compound, symmetry, case, method, remark, result, measured
Mn4Fe8Ru2Si4Bi5, Cmmm, -, DFT-r2SCAN, -, maximum magnetic moment on an individual atom 3.43 μB; μ_0M_s 1.10 T; absolute DOS spin polarization at E_F 37 %; energy by which FM order is favored over the best competing order 33 meV per magnetic atom, -
Li2Sn3O7, C2, -, DFT-HSE06, -, calculated E_g 3.52 eV, -
Ba2LaAlO5, I4/mcm, (211) surface, DFT-r2SCAN, perhaps lowered by a distortion, surface energy σ 0.51 J/m2, -
scheelite-type BaMoO4, -, -, DFT-r2SCAN, -, atomic volume 16.8 Å^3/atom, "volume = 16.67 Å³/atom (298 K, diffraction)"